At the HSE06 level, InTaO4 (indium tantalate) (#63) (-2.4% biaxial strain in (001), no Poisson relaxation) shows a ⟨dNN⟩ of 1.876 Å, a shortest Ta nearest-neighbour distance of 1.803 Å and a longest Ta bond length in the first coordination shell of 1.882 Å.

At the HSE06 level, TiRhAgAl (#119) (remark: without LO-TO splitting) shows a highest optical phonon frequency at Γ of 317 cm-1.

According to PET-MAD-S 1.6 (machine-learned potential), Li2WF6 (#149) (remark: doubtful: it relaxed to a cell whose proportions differ from the given one's by over 8%) has a volume per atom of 11.1 Å3/atom.

At the HSE06 level, Nb2PtAl3 (#166) shows an E_form of -0.78 eV/atom.

At the MS-PBEl level, MnS2 (Fd-3m) shows a net spin moment of 1.00 Bohr magnetons per atom.

According to r²SCAN, Bi3SbS3 (#11) (+2% (100) biaxial strain) has a directional harmonic mean hole mass ⟨1/mh*⟩⁻¹ of 0.314 m0, a strain energy per atom of 4.228 meV per atom and a mean in-plane normal stress in the tension-positive convention of 1.015 GPa.

According to GGA-PBEsol, Eu2SnSeTe2 (#71) has a cell parameter a of 4.376 Å, a unit-cell edge length b of 6.303 Å, a lattice parameter c of 13.37 Å, a crystal density of 6.814 g cm⁻³ and a ⟨dNN⟩ of 3.079 Å.

At the PET-MAD-S 1.6 (machine-learned potential) level, RhPS (#31) shows an E_form of -0.83 eV/atom.

According to Stillinger-Weber (force field), CdHgZn2S4 (#39) has a modulus of rigidity (Hill average) of 27.33 GPa, a Hill-averaged Young's modulus of 72.75 GPa, a max. Γ phonon freq. (computed cell) of 451.7 cm-1, an energy per atom referenced to the I-4 atomic arrangement of 1.616 meV per atom, a ν (Hill average) of 0.331 and a longitudinal wave speed cL in a polycrystal of 4.506 km s⁻¹.

At the GGA-PBEsol level, Co2Fe2Ni3 (#8) shows a volume per atom of 10.6 Å3/atom.

At the MACE-MPA-0 (machine-learned potential) level, La2RhIn4Pb2 (#139) shows a bulk modulus B0 of 61 GPa.

At the r²SCAN level, ScAl2B6 (#191) shows a volume per atom of 8.9 Å3/atom.

According to PET-OMat-S (machine-learned potential), PtTiGeSi (#99) has a volume per atom of 15.6 Å3/atom.

At the r²SCAN level, C54 titanium digermanide (+3% uniaxial deformation along [010], cell otherwise fixed) shows a ⟨dNN⟩ of 2.623 Å, a shortest Ge nearest-neighbour distance of 2.623 Å and a longest Ge bond length in the first coordination shell of 3.002 Å.

According to r²SCAN, FeCo2Pt5 (Cmmm) has a density of states within about 0.4 eV of the Fermi energy of 0.698 states/eV per atom, a spin polarization P close to the Fermi level of -38.93 % and a largest local spin magnetic moment μ_spin of 3.418 μ_B.

According to GGA-PBEsol, RhAl3 (#194) has a lowest zone-center optical phonon frequency (negative if imaginary) of 87.81 cm-1.

According to PET-OMat-S (machine-learned potential), K2MnGeF6 (#148) has a lowest zone-center optical phonon frequency (negative if imaginary) of -29.27 cm-1.

According to GGA-PBEsol, FeCoGa (#107) has a volume per atom of 11.5 Å3/atom.

At the GGA-PBEsol level, Co4Ni3Ga (#139) (+1% biaxial strain in (001), no Poisson relaxation) shows a net spin moment of 0.91 Bohr magnetons per atom.

At the PBEsol+D3 level, β-acetonitrile (C2H3N) (Cmc21) shows a CBM effective mass of 1.44 m0.

At the PET-MAD-S 1.6+D3(BJ) (machine-learned potential) level, ScHSSe (#36) (remark: without LO-TO splitting) shows a highest optical phonon frequency at Γ of 2382 cm-1.

According to r²SCAN, LiAgGe2 (P-6m2) (remark: without LO-TO splitting) has a highest optical phonon frequency at Γ of 406 cm-1.

At the PET-MAD-S 1.6 (machine-learned potential) level, ordered Ge2.5Si0.5C2 (#160) (remark: doubtful: it includes the strain energy of another functional's geometry) shows an E_form of 0.63 eV/atom.

According to GW (G0W0 from PBE), MgPbSSe (P-6m2) (-0.8% biaxial strain in the (0001) plane) has a calculated smallest direct gap of 1.491 eV.

At the r²SCAN level, CoNiV2As4 (#164) shows an E_form of -0.38 eV/atom.

In the lab, unstrained C (R-3m) shows a volume of 8.74 Å³/atom (diffraction). According to r2SCAN+rVV10, rhombohedral graphite (carbon) (+2% strain applied along the [0001] axis) has a volume per atom of 8.9 Å3/atom.

Experimentally, SrPd5 (Cu5Ca type, P6/mmm) has a density of 9.266 g/cm³. According to GGA-PBEsol, SrPd5 (#216) has a cell parameter a of 7.485 Å, a crystal density of 9.817 g cm⁻³ and a ⟨dNN⟩ of 2.789 Å.

According to GGA-PBEsol, HfCo5 (#216) has a single-crystal elastic constant C44 of 95.43 GPa, a largest local spin magnetic moment μ_spin of 1.644 μ_B, a ν (Hill average) of 0.321, a longitudinal wave speed cL in a polycrystal of 5.494 km s⁻¹, a vt (polycrystal) of 2.822 km s⁻¹ and an elastic Debye temperature θD of 411.1 K.

At the HSEsol level, BaTa4O6 (P4/mmm) shows a calculated Eg of 0.00 eV.

According to r²SCAN, GaAl3BN5 (Cm) has a volume per atom of 9.6 Å3/atom.

At the HSE06 level, Ti7Sn (#139) (at the lattice parameters of V7Sn) shows a single-crystal elastic constant C33 of 337.4 GPa, a single-crystal elastic constant C44 of 95.50 GPa, a ν (Hill average) of 0.384, a longitudinal wave speed cL in a polycrystal of 6.749 km s⁻¹, a vt (polycrystal) of 2.929 km s⁻¹ and an elastic Debye temperature θD of 408.7 K.

At the r²SCAN level, Ca2TaTiO6 (#146) shows a volume per atom of 11.9 Å3/atom.